Computed values

ordered Mg₀.₅Zn₀.₅Al₂O₄ (No. 119), substitutional Sn on the Al site, 1-in-8 replacement
functional: DFT-PBEsol
lattice parameter a: 5.836 Å
cell parameter along the c axis: 8.232 Å
mean dopant–neighbour distance over the 6 closest atoms: 2.166 Å
change in average atomic volume: 5.411 %

Co₄Pd₃, (100)-cut slab, t_film ≈ 10 Å, surface ∥ parent {211}_cubic
functional: DFT-PBEsol
lattice parameter a: 2.627 Å
cell parameter along the b axis: 6.366 Å
mean NN distance: 2.460 Å
z_max − z_min of the atomic positions: 9.906 Å

CdO₇Zn₆ (No. 12)
functional: DFT-PBE
lattice parameter a: 10.29 Å
cell parameter along the b axis: 3.097 Å
cell parameter along the c axis: 9.413 Å

In2Ga2AlAs5 (Cm)
functional: DFT-PBEsol
lattice parameter a: 7.147 Å
cell parameter along the b axis: 4.130 Å
cell parameter along the c axis: 17.08 Å

1T-S₂Sn, substitutional Ga on the Sn site, 1-in-9 replacement
functional: PBE+D3(BJ)
lattice parameter a: 3.669 Å
cell parameter along the c axis: 5.583 Å
mean dopant–neighbour distance over the 6 closest atoms: 2.502 Å
change in average atomic volume: -3.886 %

CrF₂ (No. 14), substitutional O on the F site, -1.2% equibiaxial strain parallel to (100), O doping level 12.5%
functional: DFT-PBEsol
lattice parameter a: 3.323 Å
cell parameter along the b axis: 4.617 Å
cell parameter along the c axis: 5.446 Å
mean dopant–neighbour distance over the 2 closest atoms: 1.902 Å
change in average atomic volume: -7.890 %

NbSn2Se6, sheet
functional: DFT-PBEsol
lattice parameter a: 3.659 Å
cell parameter along the b axis: 10.23 Å
mean NN distance: 2.628 Å
z_max − z_min of the atomic positions: 3.250 Å
average nearest-neighbor distance around Nb (CN = 6): 2.600 Å

Bi₂Sb₄Se₂Te₇ (No. 1), substitutional Sn on the Bi site (next to 2 Se and 4 Te), 1-in-4 replacement
functional: DFT-PBEsol
lattice parameter a: 4.203 Å
cell parameter along the b axis: 10.22 Å
cell parameter along the c axis: 11.28 Å
mean dopant–neighbour distance over the 6 closest atoms: 3.046 Å
change in average atomic volume: -1.765 %

ordered Cd₀.₂₅Mg₀.₅Zn₀.₂₅Te (No. 8), substitutional In on the Mg site (site 2 of 2), 12.5% In-doped
functional: DFT-r2SCAN
lattice parameter a: 16.83 Å
cell parameter along the b axis: 4.522 Å
cell parameter along the c axis: 7.924 Å
mean dopant–neighbour distance over the 4 closest atoms: 2.947 Å
change in average atomic volume: 1.258 %

MnS (No. 166)
functional: DFT-r2SCAN
lattice parameter a: 3.661 Å
cell parameter along the c axis: 8.916 Å

InGa3As2Sb2 (P3m1)
functional: DFT-r2SCAN
lattice parameter a: 4.234 Å
cell parameter along the c axis: 14.07 Å
density ρ: 5.455 g/cm3
mean NN distance: 2.565 Å
shortest interatomic distance d_min: 2.476 Å

InGaN2 (Pmn21)
functional: DFT-PBEsol
lattice parameter a: 3.343 Å
cell parameter along the b axis: 5.880 Å
cell parameter along the c axis: 5.409 Å
density ρ: 6.640 g/cm3
mean NN distance: 1.989 Å
shortest interatomic distance d_min: 1.926 Å

ordered Ge₀.₂₅Si₀.₇₅ (No. 6), substitutional Ga on the Si site (site 2 of 9), 1-in-18 replacement
functional: DFT-PBE
lattice parameter a: 6.792 Å
cell parameter along the b axis: 3.916 Å
cell parameter along the c axis: 9.612 Å
mean dopant–neighbour distance over the 4 closest atoms: 2.420 Å
change in average atomic volume: 0.720 %

InAlSb2 (P3m1), Zn substituting for In, 11.1% Zn
functional: DFT-r2SCAN
lattice parameter a: 4.456 Å
cell parameter along the c axis: 7.390 Å
mean dopant–neighbour distance over the 4 closest atoms: 2.637 Å
change in average atomic volume: -1.524 %

Zr, (112̄0)-cut slab, thickness: approx. 8 Å
functional: DFT-PBEsol
lattice parameter a: 5.116 Å
cell parameter along the b axis: 5.504 Å
mean NN distance: 3.002 Å
z_max − z_min of the atomic positions: 6.076 Å

ordered Sn₀.₂Si₀.₈C (No. 156)
functional: DFT-PBEsol
lattice parameter a: 3.176 Å
cell parameter along the c axis: 13.06 Å

Ba2ZnGe2O7 (P-421m), Sb substituting for Ge, 1 in 4
functional: DFT-r2SCAN
lattice parameter a: 8.387 Å
cell parameter along the c axis: 5.651 Å
mean dopant–neighbour distance over the 4 closest atoms: 1.972 Å
change in average atomic volume: 1.728 %

Cs₂Se₄Si (No. 2)
functional: DFT-PBEsol
lattice parameter a: 7.554 Å
cell parameter along the b axis: 8.464 Å
cell parameter along the c axis: 9.593 Å

CoMn₂Pd (No. 123)
functional: DFT-PBEsol
lattice parameter a: 2.924 Å
cell parameter along the c axis: 6.003 Å
density ρ: 8.907 g/cm3
mean NN distance: 2.519 Å
shortest interatomic distance d_min: 2.480 Å

Al₅Co₂Ni₃ (No. 65)
functional: DFT-PBEsol
lattice parameter a: 4.041 Å
cell parameter along the b axis: 20.23 Å
cell parameter along the c axis: 2.823 Å

Ti5NbC3N3 (Cm)
functional: DFT-r2SCAN
lattice parameter a: 10.13 Å
cell parameter along the b axis: 3.049 Å
cell parameter along the c axis: 8.646 Å
β (conventional cell): 115.3 °

ordered Sn₀.₂₅Ge₀.₇₅ (No. 156)
functional: DFT-r2SCAN
lattice parameter a: 4.161 Å
cell parameter along the c axis: 6.882 Å
density ρ: 5.417 g/cm3
mean NN distance: 2.514 Å
average nearest-neighbor distance around Ge (CN = 4): 2.544 Å

PdSe₂ (No. 205), substitutional P on the Se site, 1-in-16 replacement
functional: rVV10
lattice parameter a: 6.308 Å
mean dopant–neighbour distance over the 4 closest atoms: 2.445 Å
change in average atomic volume: -1.318 %

HgS (P63mc), Ga substituting for Hg (site 1 of 3), 16.7% Ga
functional: DFT-PBEsol
lattice parameter a: 4.158 Å
cell parameter along the c axis: 20.07 Å
mean dopant–neighbour distance over the 4 closest atoms: 2.433 Å
change in average atomic volume: -1.901 %

orthorhombic PtSi (No. 62)
functional: DFT-PBEsol
lattice parameter a: 5.580 Å
cell parameter along the b axis: 3.603 Å
cell parameter along the c axis: 5.925 Å
density ρ: 12.44 g/cm3
mean NN distance: 2.423 Å
shortest interatomic distance d_min: 2.423 Å
measured: a = 5.577 Å (diffraction, on the paper's own axes), density = 12.4 g/cm³ (MnP type)

θ-TaN (P-6m2)
functional: DFT-r2SCAN
lattice parameter a: 2.936 Å
cell parameter along the c axis: 2.885 Å
measured: a = 2.936, c = 2.886 Å (WC type)

ordered Hf₀.₅Ti₀.₅O₂ (No. 5)
functional: DFT-PBEsol
lattice parameter a: 5.514 Å
cell parameter along the b axis: 5.523 Å
cell parameter along the c axis: 5.682 Å
density ρ: 6.336 g/cm3
mean NN distance: 1.933 Å
β (conventional cell): 118.4 °
measured: Hf0.5Ti0.5O2 (Pbcn): density = 7.21 g/cm³

Zn5S2Te3 (R3m)
functional: DFT-PBEsol
lattice parameter a: 4.098 Å
cell parameter along the c axis: 50.18 Å
density ρ: 5.282 g/cm3
mean NN distance: 2.442 Å
shortest interatomic distance d_min: 2.311 Å

ordered In₀.₅Ga₀.₂₅Al₀.₂₅As (No. 25), substitutional Cd on the Ga site, 1-in-4 replacement
functional: DFT (LDA)
lattice parameter a: 4.126 Å
cell parameter along the b axis: 8.248 Å
cell parameter along the c axis: 5.846 Å
change in average atomic volume: 0.913 %

ordered In₀.₅Ga₀.₅Se (No. 160)
functional: PBE+D3(BJ)
lattice parameter a: 3.894 Å
cell parameter along the c axis: 24.34 Å
density ρ: 5.338 g/cm3
mean NN distance: 2.570 Å
mean interlayer spacing ⟨d⟩: 8.114 Å

inverse spinel Mg₂O₄Sn (No. 74), substitutional In on the Sn site, 1-in-4 replacement
functional: DFT-PBE
lattice parameter a: 6.115 Å
cell parameter along the b axis: 6.318 Å
cell parameter along the c axis: 8.717 Å
mean dopant–neighbour distance over the 6 closest atoms: 2.178 Å
change in average atomic volume: 0.627 %

Se₄SnTi (No. 10), substitutional P on the Se site (next to 1 Sn and 2 Ti), 1-in-16 replacement
functional: r²SCAN+D3(BJ)
lattice parameter a: 5.765 Å
cell parameter along the b axis: 3.705 Å
cell parameter along the c axis: 6.724 Å
mean dopant–neighbour distance over the 3 closest atoms: 2.512 Å
change in average atomic volume: -1.192 %